Computed values

| compound | space group | case | experiment | method | remark | highest-frequency Γ mode without LO–TO splitting [cm-1] |
|---|---|---|---|---|---|---|
| BaSrIn$_4$Sb$_4$ | P-3m1, trigonal | - | - | PET-OMat-S (machine-learned potential) | without LO-TO splitting | 172 |
| Mo$_4$Se$_5$Te$_3$ | P3m1, trigonal | - | - | PET-OMat-S+D3(BJ) (machine-learned potential) | without LO-TO splitting | 339 |
| InGaN$_2$ | P3m1, trigonal | -3% uniaxial strain along [1-100] | - | GFN1-xTB (tight binding) | without LO-TO splitting | 471 |
| B3AlP3Sb | Amm2 | - | - | PET-MAD-S 1.6 (machine-learned potential) | without LO-TO splitting | 693 |
| Sr3TiO5 | I4/mcm | - | - | MACE-MPA-0 (machine-learned potential) | without LO-TO splitting | 757 |
| HfSe2 | - | sheet, +1.6% biaxial strain in its plane | - | DFT (PBEsol) | without LO-TO splitting | 218 |
| HfZrNiAl | F-43m | - | - | PET-OMat-S (machine-learned potential) | without LO-TO splitting | 257 |
| Ga-I | - | -3.6% biaxial strain in the (001) plane, other dimensions held | unstrained Ga (Cmce): highest zone-centre phonon = 246 cm⁻¹ (Raman scattering) | DFT (PBEsol) | without LO-TO splitting | 268 |
| NaCuHg | P-6m2, hexagonal | - | - | DFT (PBE) | without LO-TO splitting | 150 |
| AgAlTe2 | I-42d | +0.8% biaxial strain in the (001) plane | - | DFT (PBE) | without LO-TO splitting | 299 |
| SrHfO3 | Pm-3m | on the lattice of SrTiO3 | - | DFT (PBEsol) | without LO-TO splitting | 822 |
| 2H-AlP | - | -1% biaxial strain in the (0001) plane | - | revPBE+D3(BJ) | without LO-TO splitting | 459 |
| 2H-Ge | - | +3.6% biaxial strain in the (0001) plane, other dimensions held | unstrained Ge (4-layer polytype, P63/mmc): highest zone-centre phonon = 299 cm⁻¹ (powder, Raman) | Tersoff (force field) | without LO-TO splitting | 310 |
| HfGeO$_4$ | Pmn2$_1$, orthorhombic | - | - | CHGNet 0.3.0 (machine-learned potential) | without LO-TO splitting | 758 |
| Zr3Nb2O10 | C2/m | - | - | MACE-MPA-0 (machine-learned potential) | without LO-TO splitting | 588 |
| ScPS$_4$ | I-4, tetragonal | - | - | PET-OMAD-S+D3(BJ) (machine-learned potential) | without LO-TO splitting | 548 |
| Ga$_2$PAs | Pmn2$_1$, orthorhombic | +1% biaxial strain in the (001) plane | - | MACE-MPA-0 (machine-learned potential) | without LO-TO splitting | 340 |
| MoS$_2$ | - | freestanding sheet, +2% uniaxial strain along a shortest lattice vector, other dimensions held | - | PET-OMAD-S (machine-learned potential) | without LO-TO splitting | 457 |
| KCdSb | P4/nmm | +3% biaxial strain in the (001) plane | - | WC | without LO-TO splitting | 137 |
| CoNi$_4$Si$_{10}$ | C2/m, monoclinic | - | - | MACE-MPA-0 (machine-learned potential) | without LO-TO splitting | 343 |
| Pb2SeTe | P3m1 | - | - | DFT (PBE) | without LO-TO splitting | 113 |
| HfMoC$_2$ | P4/mmm, tetragonal | - | - | MACE-MPA-0 (machine-learned potential) | without LO-TO splitting | 587 |
| CdHg$_3$S$_2$Te$_2$ | Cmm2, orthorhombic | - | - | Stillinger-Weber (force field) | without LO-TO splitting | 340 |
| Li$_2$CdZnF$_6$ | R3, rhombohedral | - | - | SevenNet-l3i5 (machine-learned potential) | without LO-TO splitting | 432 |